Calculated properties

We ran r2SCAN+rVV10 on CsTi3Bi4Se (P6/mmm) and found that its V/N is 29.4 Å³ per atom.
We ran HSE06 on tetragonal CuIMn14S14 (I-4) and found that its V/N is 22.5 Å³ per atom.
When monoclinic As32Mg15NiSi16 (P2) is calculated with r²SCAN, the V/N is 23.2 Å³ per atom.
When triclinic KNa3O4Si (P-1) is calculated with r²SCAN, the V/N is 13.6 Å³ per atom.
We ran r²SCAN on trigonal In2N3Ti4 (P-3m1) and found that its V/N is 13.1 Å³ per atom.
We ran r²SCAN on trigonal AlNOZn (P3m1) and found that its V/N is 11.0 Å³ per atom.
Experiment gives Ag2Si2Sr (I4/mmm) a volume of 20.11 Å³/atom (diffraction). When tetragonal Ag2Si2Sr (I4/mmm) is calculated with r2SCAN+rVV10, the V/N is 19.9 Å³ per atom.
We ran r²SCAN on rhombohedral InMg2Sc7Se2Te14Zr (R3m) and found that its V/N is 31.4 Å³ per atom.
We ran r²SCAN on trigonal CMoTa (P3m1) (no spin) and found that its V/N is 13.1 Å³ per atom.
When tetragonal Ac6AgS4 (I4/mmm) is calculated with r2SCAN+rVV10, the V/N is 30.7 Å³ per atom.
We ran r2SCAN+rVV10 on KNaBi2Se4 (P2/m) and found that its V/N is 28.4 Å³ per atom.
When hexagonal GaNTi2 (P6_3/mmc) is calculated with r²SCAN, the V/N is 12.9 Å³ per atom.
We ran r²SCAN on hexagonal NiPt2Sn3 (P6_3/mmc) and found that its V/N is 19.2 Å³ per atom.
We ran r²SCAN on tetragonal Al2S4Te (P4/mcc) and found that its V/N is 24.8 Å³ per atom.
When cubic lithium bismuthide (Pm-3m) is calculated with HSE06, the V/N is 39.1 Å³ per atom.
We ran r2SCAN+rVV10 on rhombohedral Ba7Cd2Te8 (R-3m) and found that its V/N is 41.2 Å³ per atom.
When Cs2Zr9C6Bi2Te2 (R-3) is calculated with GGA-PBEsol, the V/N is 21.6 Å³ per atom.
When orthorhombic GeNi2V5 (Pmm2) is calculated with r²SCAN, the V/N is 12.5 Å³ per atom.
When RuO3 (P42/m) is calculated with r²SCAN, the V/N is 16.2 Å³ per atom.
Experiment gives PbO2 (P42/mnm) a volume of 13.88 Å³/atom (diffraction). When orthorhombic lead(IV) oxide (Pnma) is calculated with r²SCAN, the V/N is 13.3 Å³ per atom.
When K12BaY13BiS25 (P1) is calculated with r²SCAN, the V/N is 26.4 Å³ per atom.
We ran r²SCAN on MnNiAl2 (I4/mmm) and found that its V/N is 12.7 Å³ per atom.
We ran r²SCAN on Ca4Au2Se3 (P-3m1) and found that its V/N is 25.9 Å³ per atom.
When tetragonal barium cyanamide is calculated with r²SCAN, the V/N is 16.3 Å³ per atom.
When MgBe2F6 (P43212) is calculated with r²SCAN, the V/N is 13.7 Å³ per atom.
When monoclinic Al3O6Ru (C2) is calculated with r²SCAN, the V/N is 9.0 Å³ per atom.
When trigonal Ce3O16P4 (P3_221) (no spin) is calculated with r2SCAN+U, the V/N is 15.9 Å³ per atom.
We ran r²SCAN on orthorhombic In3Ni (Cmcm) and found that its V/N is 20.0 Å³ per atom.
When rhombohedral Cu3O12Ta4 (R32) is calculated with r²SCAN, the V/N is 11.5 Å³ per atom.
We ran r²SCAN on orthorhombic NiPTa (Pnma) and found that its V/N is 12.7 Å³ per atom.
When orthorhombic Ba2Cu3O5 (Cmmm) is calculated with r2SCAN+U, the V/N is 15.0 Å³ per atom.
When cubic BiCdLi (F-43m) is calculated with r2SCAN+rVV10, the V/N is 26.4 Å³ per atom.